{"formula": "HfSnO4", "sg": "Pmmn", "case": "at 8 GPa", "xc": "BLYP", "computed lowest direct bandgap [eV]": 1.438}
{"formula": "NaP2BiSe6", "sg": "P21", "case": "+1% biaxial strain in the (001) plane", "xc": "HSE06@PBE", "computed lowest direct bandgap [eV]": 2.595}
{"formula": "Al2InGaO6", "sg": "P-6m2", "case": "on the lattice of Sc2InGaO6", "xc": "RPBE", "computed lowest direct bandgap [eV]": 1.462}
{"formula": "Sc2SiGeO7", "sg": "Cm", "case": "on the lattice of In2SiGeO7", "xc": "MS2", "computed lowest direct bandgap [eV]": 4.897}
{"formula": "Cs2SnI6", "sg": "Fm-3m", "case": "+1% uniaxial strain along [001]", "xc": "HSE06", "computed lowest direct bandgap [eV]": 0.705}
{"formula": "SnSi2Ge3", "sg": "C222", "case": "-1% biaxial strain in the (001) plane", "xc": "PBEsol", "computed lowest direct bandgap [eV]": 0.259}
{"formula": "SnSi7", "sg": "P-43m", "case": "+1.5% uniaxial strain along [110]", "xc": "GW (G0W0 from PBE)", "computed lowest direct bandgap [eV]": 0.570}
{"formula": "cubic Ba2BiTaO6", "sg": "Fm-3m", "case": "-0.75% uniaxial strain along [001]", "xc": "PBE", "computed lowest direct bandgap [eV]": 2.633, "measured": "Ba2BiTaO6 (R-3): band gap 3.2 eV (film, 40 nm, optical absorption)"}
{"formula": "In6Se5S", "case": "two-dimensional (2D) nanosheet, -1% uniaxial strain along a shortest lattice vector", "xc": "PBE+D3(BJ)", "computed lowest direct bandgap [eV]": 1.687}
{"formula": "Ba2TiSnO6", "sg": "P4/mmm", "case": "+1.5% biaxial strain in the (001) plane", "xc": "HSE06", "computed lowest direct bandgap [eV]": 3.816}
{"formula": "SeF4", "sg": "P2_12_12_1", "xc": "LDA", "computed lowest direct bandgap [eV]": 4.054}
{"formula": "WMoS2Se2", "sg": "R3m", "case": "at 3 GPa", "xc": "RPBE", "computed lowest direct bandgap [eV]": 1.588, "measured": "WMoS2Se2 (alloy, P63/mmc): optical gap 1.74 eV (nanostructure, UV-Vis absorbance)"}
{"formula": "MoSeTe", "case": "two-dimensional (2D) nanosheet, -1.5% uniaxial strain along a shortest lattice vector", "xc": "HSE06@PBE", "computed lowest direct bandgap [eV]": 1.903}
{"formula": "wurtzite AlN", "case": "+1.5% biaxial strain in the (0001) plane, other dimensions held", "xc": "PBEsol", "computed lowest direct bandgap [eV]": 3.765, "measured": "unstrained AlN (wurtzite, P63mc): band gap 6.2 eV (298 K)"}
{"formula": "Si-I", "xc": "GW (G0W0 from PBE)", "computed lowest direct bandgap [eV]": 3.214, "measured": "smallest direct gap 3.4 eV (298 K, at Γ)"}
{"formula": "GeSi2", "sg": "P-3m1", "case": "-2.4% uniaxial strain along [1-100]", "xc": "HSE06@PBE", "computed lowest direct bandgap [eV]": 1.882}